Calculated properties

compound & symmetry & case & theory & result & experimental value \\
\hline
Al3GaIn2N6 & P31m, trigonal & +2.4% [0001] uniaxial strain, lateral dimensions fixed & RPBE & electron band mass 0.17 m_0 & - \\
MnBr2 & C2/m, monoclinic & P = 0.5 GPa & vdW-DF-C09 & V/N 24.7 Å³/atom & - \\
SnNiCuAg & R3m, rhombohedral & - & DFT (LDA) & density of electronic states g(E) within roughly 0.2 eV on either side of the Fermi level 0.423 states/eV per atom & - \\
SnSSe & - & ultrathin sheet & DFT-PBE & electron band mass 0.35 m_0 & - \\
TiCoNi2Al2 & Amm2 & at 12 GPa & DFT-r2SCAN & calculated energy band gap 0.00 eV & - \\
InGaNAs & R3m & - & DFT-PBE & V/N 19.7 Å³/atom & - \\
Ta3SbS10 & P4mm, tetragonal & - & DFT-PBE & E_f -0.30 eV/atom & - \\
half-Heusler SnPtMn & - & - & DFT-r2SCAN & V/N 19.9 Å³/atom & volume = 20.48 Å³/atom (diffraction) \\